rhombohedral Hf₂RuNiSi₂ (space group R3̄m, rhombohedral) / PET-OMat-S (machine-learned potential) / elastic stiffness coefficient c44: 63.57 GPa / ν (Hill average): 0.353 / isotropic aggregate V_P: 4.619 km s⁻¹ / isotropic aggregate V_S: 2.201 km s⁻¹ / θ_D from elastic constants: 284.4 K
cubic RhAl (space group Pm3̄m, cubic), constrained to the CoAl lattice / DFT (PBEsol) / elastic stiffness coefficient c44: 202.8 GPa / ν (Hill average): 0.313 / isotropic aggregate V_P: 8.158 km s⁻¹ / isotropic aggregate V_S: 4.253 km s⁻¹ / θ_D from elastic constants: 632.4 K
trigonal MnRu₂Co (space group P3m1, trigonal) / PET-OMat-S (machine-learned potential) / elastic stiffness coefficient c44: 130.1 GPa / ν (Hill average): 0.259 / isotropic aggregate V_P: 6.480 km s⁻¹ / isotropic aggregate V_S: 3.693 km s⁻¹ / θ_D from elastic constants: 529.8 K
LaGe2TaO8 (space group I-4m2) / SevenNet-l3i5 (machine-learned potential) / elastic stiffness coefficient c44: 47.63 GPa / ν (Hill average): 0.339 / isotropic aggregate V_P: 6.158 km s⁻¹ / isotropic aggregate V_S: 3.038 km s⁻¹ / θ_D from elastic constants: 432.1 K
Al3P2As (space group P3m1), on the lattice of Ga3P2As / MACE-MPA-0 (machine-learned potential) / elastic stiffness coefficient c44: 36.68 GPa
trigonal Ga₆PAs₅ (space group P3m1, trigonal) / GFN1-xTB (tight binding) / elastic stiffness coefficient c44: 24.99 GPa / ν (Hill average): 0.301 / Vickers hardness predicted by an empirical model: 4.008 GPa / isotropic aggregate V_P: 4.410 km s⁻¹ / isotropic aggregate V_S: 2.354 km s⁻¹ / θ_D from elastic constants: 272.2 K
rhombohedral NaLiBi₂O₆ (space group R3, rhombohedral) / SevenNet-l3i5 (machine-learned potential) / elastic stiffness coefficient c44: 9.26 GPa / ν (Hill average): 0.326 / isotropic aggregate V_P: 3.541 km s⁻¹ / isotropic aggregate V_S: 1.798 km s⁻¹ / θ_D from elastic constants: 248.4 K
Mg2Cd3Zn3O8 (space group P3m1) / SevenNet-0 (machine-learned potential) / elastic stiffness coefficient c44: 22.79 GPa
hexagonal SrPd₅ (space group P6/mmm, hexagonal) / MACE-MPA-0 (machine-learned potential) / elastic stiffness coefficient c44: 45.35 GPa / ν (Hill average): 0.302 / isotropic aggregate V_P: 4.150 km s⁻¹ / isotropic aggregate V_S: 2.211 km s⁻¹ / θ_D from elastic constants: 274.3 K
tetragonal In₂Te₅ (space group I4/m, tetragonal) / PET-OMat-S (machine-learned potential) / elastic stiffness coefficient c44: 16.19 GPa / ν (Hill average): 0.140 / isotropic aggregate V_P: 2.475 km s⁻¹ / isotropic aggregate V_S: 1.601 km s⁻¹ / θ_D from elastic constants: 157.1 K
Au5Sb (space group R32) / MACE-MPA-0 (machine-learned potential) / elastic stiffness coefficient c44: 10.71 GPa
B2 NiAl (space group Pm-3m) / DFT (PBE) / elastic stiffness coefficient c44: 117.5 GPa / ν (Hill average): 0.304 / isotropic aggregate V_P: 6.588 km s⁻¹ / isotropic aggregate V_S: 3.496 km s⁻¹ / θ_D from elastic constants: 506.6 K; vs experiment: C44 = 116.8 GPa (single crystal), Poisson's ratio = 0.313 (polycrystal, 295 K)
rhombohedral In₇P₃Sb₄ (space group R3m, rhombohedral) / PET-MAD-S 1.6+D3(BJ) (machine-learned potential) / elastic stiffness coefficient c44: 20.32 GPa / ν (Hill average): 0.308 / Vickers hardness predicted by an empirical model: 3.445 GPa / isotropic aggregate V_P: 3.895 km s⁻¹ / isotropic aggregate V_S: 2.053 km s⁻¹ / θ_D from elastic constants: 219.2 K
trigonal HfSi₃C₄ (space group P3m1, trigonal) / SevenNet-0 (machine-learned potential) / elastic stiffness coefficient c44: 35.52 GPa
tetragonal Ta₃VO₁₀ (space group P4̄, tetragonal) / PET-MAD-S 1.6 (machine-learned potential) / elastic stiffness coefficient c44: 44.66 GPa / ν (Hill average): 0.170 / isotropic aggregate V_P: 4.319 km s⁻¹ / isotropic aggregate V_S: 2.723 km s⁻¹ / θ_D from elastic constants: 376.3 K
HfCrN2 (space group P4/mmm) / PET-OMat-S (machine-learned potential) / elastic stiffness coefficient c44: 92.01 GPa / ν (Hill average): 0.256 / isotropic aggregate V_P: 6.197 km s⁻¹ / isotropic aggregate V_S: 3.547 km s⁻¹ / θ_D from elastic constants: 534.3 K
TaTiC (space group P-3m1) / MACE-MPA-0 (machine-learned potential) / elastic stiffness coefficient c44: 37.24 GPa / ν (Hill average): 0.334 / isotropic aggregate V_P: 5.375 km s⁻¹ / isotropic aggregate V_S: 2.681 km s⁻¹ / θ_D from elastic constants: 376.8 K
hexagonal WMoRu₆ (space group P6̄m2, hexagonal) / PET-OMAD-S (machine-learned potential) / elastic stiffness coefficient c44: 127.5 GPa
trigonal PdAgCuSb (space group P3m1, trigonal) / PET-OMAD-S (machine-learned potential) / elastic stiffness coefficient c44: 37.77 GPa / ν (Hill average): 0.439
rhombohedral InBSb₂ (space group R3m, rhombohedral) / PET-OMat-S (machine-learned potential) / elastic stiffness coefficient c44: 17.99 GPa / ν (Hill average): 0.353 / Vickers hardness predicted by an empirical model: 2.305 GPa / isotropic aggregate V_P: 3.373 km s⁻¹ / isotropic aggregate V_S: 1.607 km s⁻¹ / θ_D from elastic constants: 181.8 K
tetragonal Ag₄AsI (space group I4/mmm, tetragonal) / PET-OMAD-S (machine-learned potential) / elastic stiffness coefficient c44: 14.92 GPa
tetragonal Ca₂TiGeO₆ (space group P4/mmm, tetragonal) / CHGNet 0.3.0 (machine-learned potential) / elastic stiffness coefficient c44: 93.95 GPa / ν (Hill average): 0.279 / isotropic aggregate V_P: 8.520 km s⁻¹ / isotropic aggregate V_S: 4.719 km s⁻¹ / θ_D from elastic constants: 696.7 K
trigonal In₄PAs₃ (space group P3m1, trigonal) / PET-OMat-S (machine-learned potential) / elastic stiffness coefficient c44: 22.62 GPa / ν (Hill average): 0.275 / Vickers hardness predicted by an empirical model: 3.956 GPa / isotropic aggregate V_P: 4.054 km s⁻¹ / isotropic aggregate V_S: 2.257 km s⁻¹ / θ_D from elastic constants: 243.9 K
tetragonal CaPbF₄ (space group P4/mmm, tetragonal) / PET-MAD-S 1.6 (machine-learned potential) / elastic stiffness coefficient c44: 25.13 GPa / ν (Hill average): 0.327 / isotropic aggregate V_P: 4.497 km s⁻¹ / isotropic aggregate V_S: 2.281 km s⁻¹ / θ_D from elastic constants: 305.8 K
trigonal Sn₂CGe (space group P3m1, trigonal) / DFT (PBE) / elastic stiffness coefficient c44: 31.95 GPa / ν (Hill average): 0.266 / Vickers hardness predicted by an empirical model: 5.209 GPa / isotropic aggregate V_P: 4.330 km s⁻¹ / isotropic aggregate V_S: 2.445 km s⁻¹ / θ_D from elastic constants: 284.0 K
trigonal InGaAs₂ (space group P3m1, trigonal), constrained to the InGaSb₂ lattice / DFT (PBE) (remark: doubtful) / elastic stiffness coefficient c44: 19.28 GPa / ν (Hill average): 0.023 / isotropic aggregate V_P: 3.152 km s⁻¹ / isotropic aggregate V_S: 2.203 km s⁻¹ / θ_D from elastic constants: 221.4 K
YGaN2 (space group P4/mmm) / DFT (PBE) / elastic stiffness coefficient c44: 100.2 GPa
bcc Ba / DFT (PBE) / elastic stiffness coefficient c44: 10.37 GPa / ν (Hill average): 0.232 / isotropic aggregate V_P: 2.145 km s⁻¹ / isotropic aggregate V_S: 1.267 km s⁻¹ / θ_D from elastic constants: 104.7 K; vs experiment: C44 = 9.5 GPa (300 K, inelastic neutron scattering), Poisson's ratio = 0.276 (bcc (A2)), longitudinal speed of sound = 2080 m/s, or 2.08 km/s (295 K), transverse speed of sound = 1160 m/s (295 K), Debye temperature = 110 K (low temperature)
HfTiS4 (space group P-3m1) / DFT-LDA / elastic stiffness coefficient c44: 16.89 GPa / ν (Hill average): 0.197
rhombohedral Li₂BiNbO₆ (space group R3, rhombohedral) / CHGNet 0.3.0 (machine-learned potential) / elastic stiffness coefficient c44: 63.34 GPa / ν (Hill average): 0.264 / isotropic aggregate V_P: 5.322 km s⁻¹ / isotropic aggregate V_S: 3.014 km s⁻¹ / θ_D from elastic constants: 440.1 K
hexagonal Ru₂Ni₂GeSi (space group P6̄m2, hexagonal) / PET-OMat-S (machine-learned potential) / elastic stiffness coefficient c44: 91.24 GPa
Co (space group Fm-3m) / DFT (PBEsol) / elastic stiffness coefficient c44: 167.8 GPa / maximum local spin moment: 1.585 μB / isotropic aggregate V_S: 3.537 km s⁻¹ / θ_D from elastic constants: 539.1 K; vs experiment: C44 = 92 GPa (298 K), Debye temperature = 410 K (cubic); Co (P63/mmc): transverse speed of sound = 3.04 km/s (polycrystal); Co (cubic close-packed (fcc), nanocrystalline, Fm-3m): ordered moment = 1.8 μB (film, 21.6 nm, for Co, 300 K, SQUID magnetometry)